compound & space group & case & method & remark & result & experiment \\
\hline
Ti$_2$CN(110) & No. 123 & 8.5 Å slab & PW91 & - & surface formation energy 1.5 J m⁻² & - \\
zinc blende cadmium sulphide(110) & No. 216 & 14.6 Å slab & LDA & - & electron affinity χ 4.9 eV & CdS (P63mc): electron affinity 4.5 eV \\
Mg$_6$SiGe$_2$(100) & No. 71 & 6.8 Å slab & PBE & - & surface formation energy 0.8 J m⁻² & - \\
FeCoPt$_2$ intermetallic & No. 47 & - & MACE-MPA-0 (machine-learned potential) & - & ΔH$_f$ -0.2 eV per atom & - \\
GaTe (gallium(II) telluride) & - & 2D slab & HSE03 & - & theoretical E$_{gap}$ 2.0 eV & - \\
CuPt-type GaAs$_{0.5}$Sb$_{0.5}$(11-20) & - & 4.2 Å slab & PBE & - & E$_{vac}$ − E$_{VBM}$ 5.0 eV & - \\
ordered NbTe$_{1.5}$S$_{0.5}$ & - & 2D slab & HSE06 & doubtful: this k-mesh is coarse for a metal & electron work function 5.3 eV & - \\
Nb (niobium metal) & No. 229 & (001) facet, 9.8 Å slab & WC & - & density of electronic states g(E) within roughly 0.2 eV on either side of the Fermi level 1.027 states/eV per atom & - \\
hexagonal nickel(II) selenide & No. 194 & - & r²SCAN & - & atomic volume 15 A^3/atom & volume 15.51 Å³/atom (diffraction) \\
SnCuO2 & P4mm & sheet, 4 layers & PBE+D3(BJ) & doubtful & density of electronic states g(E) within roughly 0.2 eV on either side of the Fermi level 0.364 states/eV per atom & - \\
Ga$_2$AsI & No. 8 & 2D slab, 2 monolayers & rVV10 & - & electron work function 4.9 eV & - \\
barium lanthanum iron oxide BaLaFe$_2$O$_6$ & No. 225 & - & r²SCAN & - & magnetic moment per atom 0.9 μ_B/atom & - \\
NaNO$_2$ (sodium nitrite) & No. 44 & (100) facet, 7.1 Å slab & PET-OMat-S+D3(BJ) (machine-learned potential) & - & surface formation energy 0.3 J m⁻² & - \\
Zn6SeTe5 & P3m1 & neutral Te vacancy (site 4 of 5), 36-atom cell, from the pure elements & PBE & doubtful: it includes the strain energy of another functional's geometry & formation energy 2.1 eV & - \\
magnesium lead sulfide MgPbS$_2$ & No. 59 & (010) facet, 17.1 Å slab & PBE & - & E$_{vac}$ − E$_{VBM}$ 4.6 eV & - \\
MoP2 & C2/m & (100) surface, 11.1 Å film & PBEsol & - & density of electronic states g(E) within roughly 0.2 eV on either side of the Fermi level 0.385 states/eV per atom & - \\
PdNi$_3$ intermetallic & - & (110)-cut slab, around 8 Å thick, {111} surface in the parent cubic setting, substitutional In on the outermost Pd sites & PBE & - & magnetic moment per atom 0.4 μ_B/atom & - \\
vacancy-ordered double perovskite cesium tin(IV) chloride & - & rubidium dopant on a cesium site, 1 out of 8 & PBE0@PBE & - & theoretical width of the largest electronic gap close to E$_F$ 4.716 eV; theoretical E$_{LUMO}$ − E$_{HOMO}$ 4.716 eV & undoped Cs2SnCl6 (Fm-3m): optical gap 4.89 eV (powder, diffuse reflectance) \\
B2 ScMg & No. 221 & - & LDA & - & electronic DOS g(E$_F$) 1.333 states/eV per atom; ⟨v$_F$⟩ 3.052 10⁵ m/s & - \\
beta-silicon nitride(0001) & No. 176 & 5.8 Å slab & PBE & - & electron affinity χ 3.8 eV & Si3N4 (amorphous): electron affinity 2 eV \\
Ta$_2$O$_5$ (tantala) & No. 65 & nitrogen dopant on an oxygen site (site 3 of 3), 1 out of 20 & LDA & - & energy of substitution 4.9 eV & - \\
ordered Al$_{0.5}$Ga$_{0.5}$PSe$_4$ & No. 5 & - & PBEsol & - & theoretical width of the largest electronic gap close to E$_F$ 0.874 eV; theoretical E$_{LUMO}$ − E$_{HOMO}$ 0.874 eV & - \\
ordered Ga$_{1.5}$Al$_{0.5}$O$_3$ & No. 8 & neutral oxygen vacancy (site 5 of 6), periodic cell with 30 atoms & HSE06@PBE & - & theoretical width of the largest electronic gap close to E$_F$ 3.596 eV; theoretical E$_{LUMO}$ − E$_{HOMO}$ 3.596 eV & Ga1.5Al0.5O3 (alloy, monoclinic beta, C2/m): band gap 5.15 eV (film, XPS energy loss onset) \\
ordered PbSnSe$_{0.5}$S$_{2.5}$ & - & 2D slab & SCAN & doubtful & electron affinity χ 6.6 eV & - \\
aluminum gallium magnesium oxide AlGaMgO$_4$ & No. 160 & nitrogen dopant on an oxygen site (next to 1 Ga and 3 Mg), N doping level: 25% & WC & - & total spin moment per cell 1 Bohr magnetons; largest single-site spin moment (m$_{max}$) 0.733 Bohr magnetons & - \\
ScAg intermetallic & - & (110)-cut slab, around 10 angstroms thick, outermost scandium swapped out for lithium & PBEsol & - & mean nearest-neighbour (NN) spacing 2.798 Å; vertical distance between the top and bottom atoms 6.809 Å; d$_{NN}$ between a substituted site and the rest of the film 2.817 Å & - \\
AlW$_2$Mo$_3$ intermetallic & No. 6 & - & SevenNet-0 (machine-learned potential) & - & bulk modulus 248 GPa & - \\
La2Pt3AuSi4 & Amm2 & - & SCAN & - & density of electronic states g(E) within roughly 0.4 eV on either side of the Fermi level 0.361 states/eV per atom & - \\
wurtzite AlN & P63mc & (11-20) surface, 4.7 Å film & PBE & - & E$_{vac}$ − E$_{VBM}$ 5.4 eV & AlN (P63mc): ionisation energy 9.5 eV (air-exposed epitaxial film, unchanged after sputter and anneal, synchrotron ARUPS) \\
scandium gallium oxide ScGa$_3$O$_6$ & No. 146 & - & WC & - & theoretical E$_{gap}$ 3.2 eV & - \\
PtSSe & P21/m & - & MACE-MPA-0 (machine-learned potential) & doubtful: it includes the strain energy of another functional's geometry & ΔH$_f$ -0.3 eV per atom & - \\
TiO$_2$ (titania) & No. 152 & (10-11) facet, 7.8 Å slab & PBE & - & theoretical E$_{gap}$ 3.4 eV & bulk TiO2 (phase not stated): band gap 3.2 eV (bulk) \\